First-principles data

formula; symmetry; system; functional; remark; result; expt.
CeCu2Ge2; I4/mmm; -; DFT (PBEsol); -; largest atomic spin magnetic moment 0.388 μB; ordered moment = 0.74 μB (ThCr2Si2 type, for Ce, incommensurate modulated order, neutron powder diffraction)
CoAg2Cu5 intermetallic; P3m1, trigonal; -; PET-OMat-S (machine-learned potential); -; bulk modulus B 127 GPa; -
molybdenum selenide (MoSe2); -; 2D slab, -2.4% uniaxial strain in its plane, at right angles to a shortest lattice vector; GFN1-xTB (tight binding); -; calculated band gap Eg 1.4 eV; -
zinc gallium scandium oxide (Zn2GaSc3O8); Cm, monoclinic; -; SevenNet-l3i5 (machine-learned potential); -; bulk modulus B 153 GPa; -
YMnBi2 intermetallic; I4/mmm, tetragonal; -; DFT (PBE); -; net magnetization 1.0 μB/atom; -
AgCrSSe; R3m; +1% uniaxial strain along [0001]; DFT-LDA; -; net magnetization 0.8 μB/atom; -
yttrium aluminum nitride (YAl7N8); P3m1, trigonal; -; DFT (PBEsol); -; atomic volume 11 Å3/atom; -
ruthenium nickel silicide (Ru3NiSi4); R3, rhombohedral; -; PET-OMat-S (machine-learned potential); -; atomic volume 13 Å3/atom; -
rubidium nitride (RbN2); I4/mmm, tetragonal; +1.5% biaxial strain in the (100) plane, other dimensions held; DFT-LDA; -; "density of electronic states g(E) within roughly 0.2 eV on either side of the Fermi level 0.575 states/eV per atom; average electron speed at the Fermi level 3.790 10⁵ m/s; strain energy Es 2.400 meV/atom; mean in-plane stress (negative in compression) 1.121 GPa"; -
Ni3Fe; R-3m; -; r2SCAN meta-GGA; -; net magnetization 1.2 μB/atom; Ni3Fe (Pm-3m): saturation moment per atom = 1.183 μB (magnetic induction)
tantalum niobium oxide (TaNbO5); Pm, monoclinic; +1.5% uniaxial strain along [001]; DFT (PBE); doubtful; harmonic mean of the directional hole effective masses 2.128 mₑ; -
barium strontium titanium oxide (Ba2SrTi3O9); Amm2, orthorhombic; -; RPBE; -; calculated Eg (direct) 2.355 eV; -